DFT results

1. Cu3RuLa2 (R-3m, No. 166): SevenNet-0 (machine-learned potential) bulk elastic modulus 97 GPa
2. Hf3PtZn2 (P-3m1): PET-OMat-S (machine-learned potential) bulk elastic modulus 131 GPa
3. Rh2Zr (P63/mmc, No. 194): SevenNet-0 (machine-learned potential) bulk elastic modulus 178 GPa
4. PtK2S2 (Cmc21, No. 36): GGA-PBEsol bulk elastic modulus 38 GPa
5. Sn3WHf2 (R-3m, No. 166): PET-OMAD-S (machine-learned potential) bulk elastic modulus 129 GPa
6. rock-salt CaTe (Fm-3m): LDA bulk elastic modulus 45 GPa; vs experiment: bulk modulus = 41.8 GPa (high-pressure X-ray diffraction)
7. La3KCs2TeSe5 (Cm, No. 8): GGA-PBEsol bulk elastic modulus 32 GPa
8. Tl3Ag3TeSe5 (Cm, No. 8): GGA-PBEsol bulk elastic modulus 63 GPa
9. BaPAs (P21/m, No. 11): GGA-PBEsol bulk elastic modulus 43 GPa
10. Ag2SiSe3 (P21/c, No. 14): SevenNet-0 (machine-learned potential) bulk elastic modulus 26 GPa
11. BaMgTl3 (I-4m2): HSE bulk elastic modulus 30 GPa
12. Rb2SrOsO6 (Fm-3m): MACE-MPA-0 (machine-learned potential) bulk elastic modulus 64 GPa